Calculated properties

Tb$_{3}$Eu$_{2}$CuBi$_{3}$ in P6$_{3}$/mcm / PBE+U / volume per atom: 29.5 Å³ per atom
B82 Ni$_{2}$In / r²SCAN / volume per atom: 13.6 Å³ per atom [experimental value: volume = 12.97 Å³/atom (diffraction)]
IrCuAl in C2/m, at 8 GPa / r²SCAN / volume per atom: 12.7 Å³ per atom
Li$_{2}$SbPO$_{6}$ in R$\bar{3}$ / vdW-DF-C09 / volume per atom: 9.1 Å³ per atom
PbSrTi$_{2}$O$_{6}$ in P4mm / r²SCAN / volume per atom: 12.2 Å³ per atom
InGaO3 in Cm, +0.75% uniaxial strain along [010] / PET-OMat-S (machine-learned potential) / volume per atom: 12.8 Å³ per atom [experimental value: unstrained InGaO3 (P63/mmc): volume = 11.42 Å³/atom (diffraction)]
ordered Ge$_{0.1}$Si$_{0.9}$ in R3m / GFN1-xTB (tight binding) / volume per atom: 22.2 Å³ per atom
Ga2Al2PAs3 in P-4m2, +1% biaxial strain in the (001) plane / r²SCAN / volume per atom: 22.4 Å³ per atom
SnPtS$_{2}$Se$_{2}$ in P3m1 / PBE+D3(BJ) / volume per atom: 21.9 Å³ per atom
HfRu$_{2}$N$_{3}$ in P$\bar{3}$m1 / PBE+rVV10L / volume per atom: 10.2 Å³ per atom
berthierite (FeSb$_{2}$S$_{4}$) in Pnma, under 8 GPa / LDA / volume per atom: 17.1 Å³ per atom [experimental value: FeSb2S4 (Pnma) at ambient pressure: volume = 21.77 Å³/atom (diffraction)]
spinel zinc indate in Fd$\bar{3}$m / PET-MAD-S 1.6 (machine-learned potential) / volume per atom: 12.7 Å³ per atom
GeSi$_{5}$ in I$\bar{4}$m2, (001) in-plane biaxial strain of -1.5% / GGA-PBE / volume per atom: 20.6 Å³ per atom
Ti$_{5}$Al$_{2}$C$_{3}$ MAX phase, (0001) in-plane biaxial strain of +3% / r²SCAN / volume per atom: 13.8 Å³ per atom
chalcopyrite silver aluminium selenide / PBE+D4 / volume per atom: 24.4 Å³ per atom [experimental value: volume = 23.83 Å³/atom (diffraction)]
Ni2P in P-62m, -1.2% uniaxial strain along [0001] / GGA-PBE / volume per atom: 11.2 Å³ per atom [experimental value: unstrained Ni2P (P-62m): volume = 11.17 Å³/atom (diffraction)]